DFT results

NbP2 (space group P-1) was studied in r2SCAN, where its computed energy band gap equals 0.00 eV.
Within PBEsol, a Zr_Y center in In3Sc2YN6 (space group P4/mmm) (1 of 4 replaced) is found to have a substitution energy of -0.92 eV.
Within r2SCAN+SOC, the (110) surface of Sr2AgZn (space group P4/mmm) (8.2 Å film) is found to have an electron work function of 2.73 eV.
Within r2SCAN+D3(BJ)-ATM, the (110) surface of Sc3Rh2Ag (space group P4/mmm) (6.8 Å film) is found to have a density of states within about 0.2 eV of the Fermi energy of 0.645 states/eV per atom.
Ti6Rb2O13 (space group C2/m) was studied in PBEsol+DMFT, where its maximum dynamically screened moment of a d shell in the paramagnetic state equals 0.000 Bohr magnetons and its maximum short-time (τ = 0) d-shell moment equals 1.183 Bohr magnetons.
Mn4NbP2 (space group P4_2/mnm) was studied in HSE06, where its density of states within about 0.4 eV of the Fermi energy equals 0.590 states/eV per atom.
Pd12W (space group Im-3) was studied in PET-MAD-S 1.6 (machine-learned potential), where its average volume per atom equals 15.6 Å3/atom.
Within r2SCAN+rVV10, an isolated sheet of SrO4Cl2 (space group Ccce) (1L nanosheet) is found to have a computed E_g^dir of 3.564 eV.
Al2GaInP4 (space group I-42m) was studied in r2SCAN+rVV10, where its average volume per atom equals 21.5 Å3/atom.
A (10-10)-cut slab of CuTi6Te2 (~12 Å thick, indexed on the ordered crystal's axes) was studied in mBEEF (remark: doubtful: the cells may be in different spin or electronic states, so their differences needn't come from the stated change), where its electron work function equals 3.77 eV.
Within vdW-DF-cx, Ca3Sr3As4P2 (space group P-62m) (remark: doubtful: the gap is so narrow that the bands may be crossed or inverted) is found to have a computed energy band gap of 0.10 eV.
A Fe_Hf center in t-HfO2 (6.25% Fe doping) was studied in PBEsol+SOC (remark: doubtful: the run may have ended in a false, metastable or unconverged electronic or spin state), where its total spin moment m_s of the cell equals 0.287 Bohr magnetons, its highest spin magnetic moment among all atomic sites equals 0.251 Bohr magnetons and its largest magnitude of the atomic orbital moment μ_L equals 0.108 Bohr magnetons.
A neutral V_Zn center in Zn2CdRb2S4 (space group C2/m) (36-atom supercell, elemental reference states) was studied in PBEsol, where its E_form equals 3.11 eV.
Within revPBE0, B20 RuGe (space group P2_13) (remark: doubtful) is found to have a computed largest gap near E_F of 1.434 eV and a computed E_LUMO − E_HOMO of 1.434 eV. In the lab, it shows a band gap of 0.15 eV (B20 cubic, ceramic, electrical resistivity).
GaCoGe(001) (space group P4/nmm) (d_slab = 10.9 Å) was studied in r2SCAN, where its mean nearest-neighbour distance equals 2.454 Å, its extent of the slab's atomic coordinates along the surface normal equals 8.789 Å and its shortest interatomic distance equals 2.405 Å.
Within vdW-DF-C09, Al4CuAg2Ir (space group P3m1) is found to have a density of states within about 0.4 eV of the Fermi energy of 0.246 states/eV per atom.